Compound	Symmetry	Method	Result	measured
CoNiPAs	Pmm2, no. 25	PBEsol	density of electronic states g(E) within roughly 0.2 eV on either side of the Fermi level 0.588 states/eV per atom	-
CdZn3S4	P-43m	LDA	calculated E<sub>g</sub>^dir 1.585 eV	Cd0.25Zn0.75S (alloy, P63mc): band gap 3.2 eV (film, optical absorption)